{"formula": "Ba2Zn2Se3S", "sg": "P1, #1", "xc": "r²SCAN0", "theoretical band gap E_g [eV]": 3.73}
{"formula": "Ti2I3Br3", "sg": "Amm2, #38", "xc": "vdW-DF3-opt1", "theoretical band gap E_g [eV]": 0.00}
{"formula": "C12H14Ru", "sg": "P212121", "case": "at 3 GPa", "xc": "HSE06+D3(BJ)", "theoretical band gap E_g [eV]": 4.08}
{"formula": "Ta5Cr4", "sg": "I4/mmm, #139", "xc": "WC", "theoretical band gap E_g [eV]": 0.00}
{"formula": "T-YNbO4", "expt.": "YNbO4 (monoclinic fergusonite, C2/c): band gap 4.55 eV (powder, UV-vis diffuse reflectance)", "xc": "HSE06", "theoretical band gap E_g [eV]": 5.57}
{"formula": "GaS", "sg": "R-3m, #166", "expt.": "GaS (3-layer polytype, R-3m): band gap 2.55 eV (film, room-temperature photoluminescence)", "xc": "HSE06+D3", "theoretical band gap E_g [eV]": 2.58}
{"formula": "Ni3Cu7", "sg": "C2/m, #12", "xc": "PBEsol+DMFT", "theoretical band gap E_g [eV]": 0.00}
{"formula": "Nb4Ga3", "sg": "P6/mmm, #191", "xc": "HSE12", "theoretical band gap E_g [eV]": 0.00}
{"formula": "Na2AgAsS4", "sg": "I-4, #82", "xc": "HSE06", "theoretical band gap E_g [eV]": 2.39}
{"formula": "fluorite CaF2", "case": "+0.5% uniaxial strain along [111]", "expt.": "unstrained CaF2 (Fm-3m): band gap 11.8 eV", "xc": "WC", "theoretical band gap E_g [eV]": 7.17}
{"formula": "Ni12AlSi3", "sg": "P4/mmm, #123", "case": "+4.5% uniaxial strain along [001]", "xc": "r2SCAN", "theoretical band gap E_g [eV]": 0.00}
{"formula": "Ti6Y2N", "sg": "P-3m1", "case": "at 4.5 GPa", "xc": "HSE06", "theoretical band gap E_g [eV]": 0.00}